Computed values

With r²SCAN, we obtain for AlMo2 [P63/mmc, No. 194] a density of 7.947 g/cm³, a mean distance to the nearest neighbour of 2.598 Å, a lattice constant a of 4.509 Å, a lattice constant c of 5.196 Å and a mean distance from the Mo site to its first shell of neighbours of 2.823 Å.
Calculations on YSc2AlN4 [Pm] with SevenNet-l3i5 (machine-learned potential) yield a bulk modulus of 134 GPa.
Calculations on ScInTe2 [R-3m] with r²SCAN yield an elastic constant C13 of 21.23 GPa, an elastic constant C33 of 55.31 GPa, an elastic constant C44 of 28.78 GPa, a Poisson's ratio (Hill average) of 0.227, a longitudinal speed of sound in a polycrystal of 3.402 km/s and a transverse speed of sound in a polycrystal of 2.022 km/s.
With vdW-DF-cx, we obtain for GaCd2AgSe4 [I-42m, No. 121] a theoretical band gap of 0.3 eV. As measured, GaCd2AgSe4 (phase not stated) has a band gap of 1.74 eV (77 K, approximate value).
Calculations on titanite-type CaGe2O5 [C2/c] (-3% uniaxial strain along [010]) with rigid-ion Morse (force field) yield a volume of 12 Å³/atom. Experiment gives unstrained CaGe2O5 (P1) a volume of 11.28 Å³/atom (diffraction).
With r²SCAN, we obtain for 4H-silicon carbide [P63mc, No. 186] ((10-10) plane strained biaxially by +1%) a lattice constant c of 10.18 Å, a density of 3.170 g/cm³, a mean distance to the nearest neighbour of 1.887 Å, a shortest distance from C to its first shell of neighbours of 1.886 Å, a longest distance from C to its first shell of neighbours of 1.911 Å and a strain normal to the (10-10) plane of -0.289 %. When unstrained SiC (4-layer polytype, P63mc) is measured, the density is 3.21 g/cm³ (ceramic, sintered, mixed 4H/6H, powder with 0.6 wt% O). When unstrained SiC (4H, P63mc) is measured, a = 3.081, c = 10.085 Å.
With PBEsol, we obtain for Zr2N2O [I4/mmm] a bulk modulus of 157 GPa.
Calculations on Ga2V2Y [I4/mmm, No. 139] (external pressure of 15 GPa) with AM05 yield a density of states within about 0.2 eV of the Fermi level of 0.897 states/eV per atom.
Calculations on AgGa3As2Se2 [P-4m2] (+2.4% biaxial strain in the (110) plane) with PBEsol yield an energy relative to the unstrained cell of 6.486 meV/atom and a mean in-plane stress, positive in tension of 1.833 GPa.
Calculations on HfTi2SnC4 [P3m1] with PET-OMat-S (machine-learned potential) yield a lowest optical phonon at the zone centre (negative if imaginary) of 71.01 cm⁻¹, a mean lattice thermal conductivity at 300 K of 33.13 W/(m K), a lattice thermal conductivity across the c axis at 300 K of 42.99 W/(m K), a lattice thermal conductivity along the c axis at 300 K of 13.42 W/(m K) and a mean lattice thermal conductivity at 300 K with a single isotope of each element of 35.86 W/(m K).
Calculations on Ba2CaH6 [P-3m1] with TM yield a formation energy of -0.6 eV/atom.
Calculations on AlMo4Ti5 [P4/mmm, No. 123] with HSE06 yield a density of states within about 0.2 eV of the Fermi level of 1.002 states/eV per atom.
Calculations on MgAuIn [F-43m] with PBEsol yield a formation energy of -0.4 eV/atom.
Calculations on InCdCrF6 [P312, No. 149] with LDA (remark: doubtful: it relaxed to a cell whose proportions differ from the given one's by over 8%) yield a formation energy of -2.4 eV/atom.
Calculations on LiInTe2 [P-3m1] (+1.5% uniaxial strain along [11-20]) with MS1 yield an energy relative to the unstrained cell of 0.738 meV/atom and a uniaxial stress, positive in tension of 0.640 GPa.
With r²SCAN, we obtain for Zn3Cd3SeOTe4 [Cm, No. 8] a formation energy of -0.6 eV/atom.
Calculations on Fe4TiTa [F-43m, No. 216] with HSE06 (remark: doubtful) yield a density of states within about 0.2 eV of the Fermi level of 0.485 states/eV per atom, a spin polarisation near the Fermi level of 22.89 % and a largest spin moment on one atom of 2.824 μB.
Calculations on PdIr [R-3m, No. 166] with PBEsol yield a resistivity from phonons at 300 K (in the basal plane) of 9.953 μΩ cm, a resistivity from phonons at 300 K (along c) of 7.428 μΩ cm, an electron-phonon coupling constant λ of 0.441 and an electrons' mean free path at 300 K of 5.610 nm.
Calculations on Be4NaAs3 [R-3m, No. 166] with HSE06 yield a theoretical smallest direct gap of 2.324 eV.
With PET-MAD-S 1.6 (machine-learned potential), we obtain for InAg5 [P-6m2, No. 187] an elastic constant C44 of 28.00 GPa, a Poisson's ratio (Hill average) of 0.336, a longitudinal speed of sound in a polycrystal of 3.284 km/s, a transverse speed of sound in a polycrystal of 1.631 km/s and an elastic Debye temperature of 206.4 K.
Calculations on GaAl2P3 [I-4m2] (+2% biaxial strain in the (001) plane) with PBEsol+D3(BJ) yield a volume of 20 Å³/atom.
Calculations on MgWO4 (magnesium tungstate) [I41/a, No. 88] with HISS yield a theoretical smallest direct gap of 5.273 eV. As measured, MgWO4 (P2/c) has an optical gap of 4.17 eV (at an unstated temperature, by ultraviolet–visible spectroscopy, on a sample made by solid-state reaction).
With r²SCAN, we obtain for Cd2Mg4TeSe5 [P1, No. 1] (+2% [001] uniaxial strain) a volume of 28 Å³/atom.
With r²SCAN, we obtain for Zn2GeSiSbP3 [P1, No. 1] a formation energy of -0.2 eV/atom.
Calculations on Zn4MgSe2Te3 [I-4m2, No. 119] (-1.2% [001] uniaxial strain) with PBEsol yield an energy relative to the unstrained cell of 0.467 meV/atom and a uniaxial stress, positive in tension of -0.451 GPa.
Calculations on AuAgNa2Te2 [P-6m2, No. 187] with HSE06 yield a lowest optical phonon at the zone centre (negative if imaginary) of 10.41 cm⁻¹.
With r²SCAN, we obtain for Ag5Hf [P4/mmm, No. 123] ((001) plane strained biaxially by +1%) a volume of 18 Å³/atom.
Calculations on BiIn2SbS2 [Cm, No. 8] (-3% [010] uniaxial strain) with SevenNet-0+D3(BJ) (machine-learned potential) yield a lowest optical phonon at the zone centre (negative if imaginary) of 21.31 cm⁻¹.
With PET-MAD-S 1.6 (machine-learned potential), we obtain for TiVC [Cmmm] a volume of 12 Å³/atom.
Calculations on orthorhombic gadolinium scandate (-2% [001] uniaxial strain) with rigid-ion Morse (force field) yield a volume of 13 Å³/atom. Measurements on unstrained GdScO3 (Pnma) find a volume of 12.47 Å³/atom (diffraction).
Calculations on Cu2AgSbTe4 [I-42m, No. 121] (external pressure of 2 GPa) with PBEsol (remark: without LO-TO splitting) yield a highest zone-center phonon frequency of 201 cm-1.
With HSE06, we obtain for AlAgLa4 [P4/mmm, No. 123] a volume of 32 Å³/atom.